ZrTa2C3 in I4/mmm
functional: PBEsol
density of states within about 0.2 eV of the Fermi level: 0.296 states/eV per atom
Drude plasma energy (mean over directions): 6.692 eV
Drude plasma energy (in the basal plane): 6.604 eV
Drude plasma energy (along c): 6.867 eV
resistivity times mean free path, ρλ (mean over directions): 9.153 10⁻¹⁶ Ω m²
resistivity times mean free path, ρλ (in the basal plane): 9.343 10⁻¹⁶ Ω m²

T2-Al2C2Mg in P-3m1, trigonal
functional: PBEsol
bulk modulus: 138 GPa

zinc-blende ZnSe in F-43m, cubic, (111) biaxial strain, ε = -2%
functional: GW (G0W0 from PBE)
calculated smallest direct gap: 2.414 eV
experiment: unstrained ZnSe (F-43m): band gap 2.67 eV (300 K, direct)

CTaTi in P3m1, trigonal, keeping the TiWC lattice
functional: r²SCAN+SOC
density of states within about 0.2 eV of the Fermi level: 0.772 states/eV per atom
mean Fermi velocity: 3.196 10⁵ m/s

AlNbRu2 in P4/mmm, tetragonal
functional: PBEsol
lattice constant a: 3.080 Å
lattice constant c: 6.053 Å
density: 9.313 g/cm³
mean distance to the nearest neighbour: 2.642 Å

B2InN2P in I-4m2, tetragonal
functional: PBEsol
bulk modulus: 189 GPa

AuCu3-type YIn3 in Pm-3m, +0.5% biaxial strain in the (001) plane
functional: LDA
density of states within about 0.2 eV of the Fermi level: 0.438 states/eV per atom
mean Fermi velocity: 7.184 10⁵ m/s
energy relative to the unstrained cell: 0.495 meV/atom
mean in-plane stress, positive in tension: 0.724 GPa

Li3Zn2 in R-3m, rhombohedral
functional: PBEsol
density of states within about 0.2 eV of the Fermi level: 0.343 states/eV per atom
Drude plasma energy (mean over directions): 6.471 eV
Drude plasma energy (in the basal plane): 7.200 eV
Drude plasma energy (along c): 4.684 eV
resistivity times mean free path, ρλ (mean over directions): 10.20 10⁻¹⁶ Ω m²
resistivity times mean free path, ρλ (in the basal plane): 8.741 10⁻¹⁶ Ω m²

AlBaGeH in P3m1, trigonal, under uniaxial strain of -1.6% in the [0001] direction
functional: PBEsol
volume: 20.5 Å³/atom
experiment: unstrained AlBaGeH (P3m1): volume 21.32 Å³/atom (300 K, diffraction)

CN2NbZr2 in I4mm, tetragonal
functional: PET-OMAD-S (machine-learned potential)
shear modulus (Hill average): 145.9 GPa
Young's modulus (Hill average): 365.8 GPa
elastic constant C11: 429.1 GPa
elastic constant C12: 212.7 GPa
elastic constant C13: 106.7 GPa
elastic constant C33: 515.1 GPa

NRuW in P4/nmm, tetragonal
functional: PBE
formation energy: -0.03 eV/atom

SnB3 in R-3m
functional: PBEsol
density of states within about 0.2 eV of the Fermi level: 0.240 states/eV per atom

cubic aluminum antimonide
functional: LDA
calculated band gap: 1.12 eV
experiment: band gap 1.6 eV (300 K)

NbV in Pm-3m, cubic
functional: r²SCAN
density of states within about 0.2 eV of the Fermi level: 1.757 states/eV per atom
mean Fermi velocity: 4.241 10⁵ m/s

C2HfTa in P4/mmm, tetragonal, 1:1 superlattice
functional: PBEsol
resistivity times mean free path, ρλ (mean over directions): 9.680 10⁻¹⁶ Ω m²
resistivity times mean free path, ρλ (in the basal plane): 10.11 10⁻¹⁶ Ω m²
resistivity times mean free path, ρλ (along c): 8.929 10⁻¹⁶ Ω m²
Poisson's ratio (Hill average): 0.200
longitudinal speed of sound in a polycrystal: 6.552 km/s
transverse speed of sound in a polycrystal: 4.013 km/s

AuIn2Sn in P-6m2, hexagonal
functional: PBEsol
remark: doubtful
mean Fermi velocity: 10.45 10⁵ m/s

antifluorite Li2Te in Fm-3m
functional: PBEsol
volume: 22.3 Å³/atom
experiment: volume 22.93 Å³/atom (diffraction)

AgRu2Ti in I-4m2, tetragonal
functional: PBE
formation energy: 0.08 eV/atom

α-GeTe in R3m, at 2 GPa
functional: PBEsol
elastic constant C33: 74.22 GPa
elastic constant C44: 55.38 GPa
Poisson's ratio (Hill average): 0.208
longitudinal speed of sound in a polycrystal: 4.058 km/s
transverse speed of sound in a polycrystal: 2.465 km/s
elastic Debye temperature: 276.6 K
experiment: GeTe (R3m) at ambient pressure: longitudinal speed of sound 3437 m/s, or 3.437 km/s, transverse speed of sound 1.8 km/s (polycrystal, resonant ultrasound spectroscopy), Debye temperature 166 K (calorimetric, from liquid-helium-range heat capacity); GeTe (rhombohedral, R3m) at ambient pressure: Poisson's ratio 0.25 (ceramic, 300 K, derived from ultrasonic sound velocities)

vacancy-ordered double perovskite rubidium hexachlorostannate, external pressure of 1.5 GPa
functional: PBEsol
lowest optical phonon at the zone centre (negative if imaginary): 36.46 cm⁻¹

C2HfTi in P4/mmm, tetragonal
functional: r²SCAN
remark: doubtful: it includes the strain energy of another functional's geometry
energy of mixing from TiC and HfC in the Fm-3m structure: 62.35 meV/atom

Ag2GeIn in P4/mmm, tetragonal
functional: LDA
volume: 18.0 Å³/atom

N2RuV in P-6m2, hexagonal, keeping the TaVN2 lattice
functional: PBEsol
resistivity times mean free path, ρλ (in the basal plane): 8.133 10⁻¹⁶ Ω m²
resistivity times mean free path, ρλ (along c): 6.753 10⁻¹⁶ Ω m²

C2Hf2NTi in P3m1, trigonal
functional: PET-OMAD-S (machine-learned potential)
elastic constant C44: 189.3 GPa
Poisson's ratio (Hill average): 0.209
longitudinal speed of sound in a polycrystal: 6.565 km/s
transverse speed of sound in a polycrystal: 3.982 km/s
elastic Debye temperature: 584.8 K

CdCl2 in R-3m, at 6 GPa
functional: PET-MAD-S 1.6+D3(BJ) (machine-learned potential)
mean lattice thermal conductivity at 300 K: 4.279 W/(m K)
lattice thermal conductivity across the c axis at 300 K: 4.532 W/(m K)
lattice thermal conductivity along the c axis at 300 K: 3.773 W/(m K)
mean lattice thermal conductivity at 300 K with a single isotope of each element: 4.328 W/(m K)

Nowotny–Juza AsLiMg
functional: LDA
electron effective mass: 0.29 m_e

fluorite-type lutetium dihydride
functional: revPBE
density of states within about 0.2 eV of the Fermi level: 0.196 states/eV per atom
mean Fermi velocity: 7.164 10⁵ m/s

matlockite-type BaFI in P4/nmm
functional: PET-OMAD-S (machine-learned potential)
remark: without LO-TO splitting
highest zone-center phonon: 234 cm-1

zinc-blende CdTe in F-43m, -2.4% biaxial strain in the (001) plane
functional: WC
calculated band gap: 0.59 eV
experiment: unstrained CdTe (zincblende, F-43m): band gap 1.43 eV (298 K)

potassium lanthanum sulfide (KLaS2) in R-3m, rhombohedral
functional: PET-OMAD-S (machine-learned potential)
volume: 28.3 Å³/atom
experiment: volume 28.79 Å³/atom (300 K, diffraction)

SiSn in P-6m2, +2.25% biaxial strain in the (0001) plane
functional: PET-OMat-S (machine-learned potential)
energy relative to the unstrained cell: 10.95 meV/atom
mean in-plane stress, positive in tension: 2.693 GPa

Bi2Rb in Fd-3m, cubic
functional: PET-OMAD-S (machine-learned potential)
remark: without LO-TO splitting
highest zone-center phonon: 89 cm-1